Compound	Space group	Case	lab value	Theory	Result
hexagonal Cr$_{2}$N	-	under 12 GPa pressure	-	PBEsol+DMFT	long-time d-shell moment in the paramagnet (maximum over sites) 0.419 μ_B; largest instantaneous d-shell magnetic moment 2.031 μ_B; quasiparticle mass renormalisation 1.502
Ba5Ga5Sn	P-6m2	+2.4% biaxial strain in the (0001) plane	-	PET-OMAD-S (machine-learned potential)	ΔE vs. the undeformed cell 5.421 meV/atom; mean biaxial stress (tension positive) 1.125 GPa
tetragonal Se$_{4}$Ti$_{5}$	No. 87	under 5 GPa pressure	-	SOGGA	volume per atom 16.5 Å^3/atom
trigonal Mo$_{2}$Nb$_{4}$Ta$_{3}$	No. 164	under 8 GPa pressure	-	PET-OMat-S (machine-learned potential)	volume per atom 17.0 Å^3/atom
orthorhombic C$_{7}$HfSi$_{6}$	No. 44	-	-	r2SCAN	enthalpy of formation -0.28 eV atom⁻¹
monoclinic ordered Ru$_{3}$Al$_{2.5}$Ga$_{1.5}$	No. 6	-	-	HSE06	near-Fermi-level density of states (DOS, window half-width ≈ 0.4 eV) 0.325 states/eV per atom
tetragonal CdPt$_{6}$Sc	No. 123	-	-	PBEsol	near-Fermi-level density of states (DOS, window half-width ≈ 0.2 eV) 0.822 states/eV per atom; Voigt–Reuss–Hill shear modulus 88.18 GPa; E$_{Hill}$ 234.0 GPa; elastic tensor component C$_{11}$ 312.0 GPa; elastic tensor component C$_{12}$ 182.9 GPa; elastic tensor component C$_{13}$ 182.2 GPa
tetragonal CoGa$_{4}$Mn$_{3}$	No. 123	biaxially strained by +1% in the (110) plane	-	PBEsol	near-Fermi-level density of states (DOS, window half-width ≈ 0.2 eV) 0.442 states/eV per atom; spin polarization near E$_{F}$ -20.27 %; largest local spin magnetic moment μ$_{spin}$ 2.401 μ_B; ΔE vs. the undeformed cell 1.677 meV/atom; mean biaxial stress (tension positive) 2.185 GPa
monoclinic Ag$_{2}$B$_{2}$S$_{2}$SeTe	No. 5	-	-	SCAN+rVV10	m$_{e}$* 0.33 m0
tetragonal Co$_{4}$NiRh$_{3}$	No. 99	uniaxial strain ∥ [110]: -2.25%, transverse dimensions constant	-	r2SCAN	near-Fermi-level density of states (DOS, window half-width ≈ 0.2 eV) 1.063 states/eV per atom; spin polarization near E$_{F}$ -31.44 %; largest local spin magnetic moment μ$_{spin}$ 1.963 μ_B
tetragonal As$_{2}$Ca$_{2}$CsK	No. 99	-	-	r2SCAN	volume per atom 35.5 Å^3/atom
orthorhombic ScTa$_{5}$	No. 65	under 1 GPa pressure	-	HSEsol+SOC	near-Fermi-level density of states (DOS, window half-width ≈ 0.2 eV) 0.965 states/eV per atom
orthorhombic CHf$_{3}$Ni	No. 63	-	-	r2SCAN	near-Fermi-level density of states (DOS, window half-width ≈ 0.2 eV) 0.607 states/eV per atom; Voigt–Reuss–Hill shear modulus 90.36 GPa; E$_{Hill}$ 229.6 GPa; Poisson's ratio ν$_{H}$ in the Hill approximation 0.271; longitudinal acoustic velocity (polycrystalline average) 4.782 km s⁻¹; polycrystalline transverse sound velocity 2.682 km s⁻¹
ilmenite-type ZnSnO3	R-3	+1% uniaxial strain along [0001]	unstrained ZnSnO3 (R-3): optical gap 3.7 eV (at an unstated temperature, by optical absorption)	LDA	calculated band-gap energy 1.32 eV
1T-NbTe2	P-3m1	-1.6% uniaxial strain along [11-20]	-	HSE06+D3(BJ)	near-Fermi-level density of states (DOS, window half-width ≈ 0.2 eV) 0.488 states/eV per atom; mean Fermi velocity ⟨v$_{F}$⟩ 5.905 10⁵ m/s; ΔE vs. the undeformed cell 2.339 meV/atom; uniaxial normal stress (compression negative) -1.936 GPa
rhombohedral Ag$_{3}$NO$_{3}$Se	No. 161	-	-	r2SCAN	elastic tensor component C$_{33}$ 65.74 GPa; elastic tensor component C$_{44}$ 10.53 GPa; Poisson's ratio ν$_{H}$ in the Hill approximation 0.410; longitudinal acoustic velocity (polycrystalline average) 3.283 km s⁻¹; polycrystalline transverse sound velocity 1.284 km s⁻¹; Debye temperature from elastic wave velocities 176.1 K